When a V_Y⁰ center in rock-salt YAs (32-atom cell) is calculated with LAK, the density of states within about 0.4 eV of the Fermi level is 0.241 states/eV per atom.

We ran GGA-PBEsol on a (10-10)-oriented Al₅GaN₆ surface (No. 157) (9.4 Å film) and found that its calculated band gap is 2.81 eV.

When a (11-20)-oriented Al₂SbP surface (No. 160) (6.2 Å film) is calculated with MACE-MPA-0 (machine-learned potential), the surface energy is 0.53 J/m2.

When a (0001)-oriented SnO₂ surface (No. 152) (6.4 Å film) is calculated with GGA-PBE, the mean distance to the nearest neighbour is 2.000 Å, the distance between the film's outermost nuclei is 2.993 Å and the shortest distance between two atoms is 1.948 Å.

We ran PET-MAD-S 1.6+D3(BJ) (machine-learned potential) on PbCl2-type SrF₂ and found that its volume is 14.6 Å³/atom. Experiment gives SrF2 (Fm-3m) a volume of 15.54 Å³/atom (diffraction).

When a (001)-oriented diamond-cubic Ge surface (No. 227) (7.2 Å film, hydrogen-capped) is calculated with GGA-PBE, the ionization potential is 4.99 eV.

We ran r²SCAN on SiO2 (C2) and found that its calculated widest gap near the Fermi level is 6.454 eV and its calculated gap between filled and empty levels is 6.454 eV. Measurements on SiO2 (amorphous, fused silica) find a band gap of 9.0 eV (298 K).

When TiN (No. 71) is calculated with GGA-PBEsol, the volume is 9.3 Å³/atom. Experiment gives TiN (Fm-3m) a volume of 9.51 Å³/atom (diffraction).